First-principles data

HISS predicts that CoPtNi2Si4 (I4mm) (+2.4% biaxial strain in the (001) plane, other dimensions held) has a computed bandgap of 0.00 eV. PBEsol+DMFT gives ScHf$_2$Fe$_9$ intermetallic (R$\bar{3}$m, No. 166) (-1.5% uniaxial strain along [0001]) a long-time d-shell moment in the paramagnet (maximum over sites) of 1.133 Bohr magnetons, a largest instantaneous d-shell magnetic moment of 2.056 Bohr magnetons and an effective mass enhancement of 2.216. rVV10+SOC predicts that USbSe (P4/nmm, No. 129) has a net magnetic moment μ of 0.74 μB per atom. In experiments on it, the saturation moment per atom is 0.56 μB (5 K, spontaneous moment from easy-axis magnetisation). DFT (PBEsol) predicts that α-boron (+0.8% uniaxial strain along [11-20]) has a V/N of 7.2 A^3/atom. As measured, unstrained B (R-3m) has a volume of 7.32 Å³/atom (diffraction). TASK predicts that Sr2CuO2I (R-3m) (-2.4% biaxial strain in the (0001) plane) has a computed minimum direct band gap of 3.465 eV. DFT (r2SCAN) gives MnFe$_4$Pd$_2$Ni intermetallic (P4/mmm, No. 123) (+1.2% uniaxial strain along [100]) an electronic density of states near the Fermi level (within about 0.2 eV) of 0.642 states/eV per atom, a spin polarization P close to the Fermi level of -58.78 %, a maximum site-projected spin moment of 3.569 Bohr magnetons, an elastic strain energy of 1.354 meV per atom and a uniaxial stress (tension positive) of 2.453 GPa. DFT (r2SCAN) predicts that the calcium lead telluride CaPb$_2$Te$_3$ (P$\bar{3}$m1, No. 164) (on the lattice of SrPb2Te3) has an incompressibility of 33 GPa. optB88-vdW predicts that the cobalt titanium selenide CoTi$_2$Se$_4$ (C2/m, No. 12) has an electronic density of states near the Fermi level (within about 0.2 eV) of 0.601 states/eV per atom, a spin polarization P close to the Fermi level of -16.28 % and a maximum site-projected spin moment of 0.440 Bohr magnetons. DFT (r2SCAN) predicts that the copper silver zinc bromide CuAgZnBr$_4$ (P1, No. 1) (P1 order with 67% unlike pairs) has a mass density of 4.779 g cm⁻³, an average nearest-neighbour interatomic distance of 2.445 Å, a length of lattice vector a of 8.056 Å, a length of lattice vector b of 8.212 Å and a c lattice constant of 10.05 Å. hybrid DFT (HSE06) predicts that chalcopyrite silver indium telluride has a computed bandgap of 0.99 eV. In experiments on AgInTe2 (I-42d), the band gap is 0.99 eV (300 K, indirect, absorption). GFN1-xTB (tight binding) gives Ga$_3$Al$_2$P$_4$As (R3m, No. 160) (+1.5% biaxial strain in the (0001) plane) an elastic strain energy of 4.395 meV per atom and a mean biaxial stress (tension positive) of 2.062 GPa. TPSS predicts that the tin tungsten sulfide SnWS$_4$ (P$\bar{4}$m2, No. 115) has an electronic density of states near the Fermi level (within about 0.4 eV) of 0.347 states/eV per atom. hybrid DFT (HSE06) gives Ba2Zn2In (C2/c) an electronic density of states near the Fermi level (within about 0.2 eV) of 0.577 states/eV per atom. DFT (PBEsol) predicts that PbGe$_7$SeTe$_7$ (Cm, No. 8) (remark: doubtful: the gap is so narrow that the bands may be inverted) has an electron effective mass of 0.36 m₀. r2SCAN0 predicts that MgZnSnO4 (Cm) has a computed bandgap of 4.68 eV. DFT (PBEsol) predicts that Ti$_2$FeCo$_2$ intermetallic (Immm, No. 71) has a longest Fe–X distance (X = first-shell neighbor) of 2.296 Å.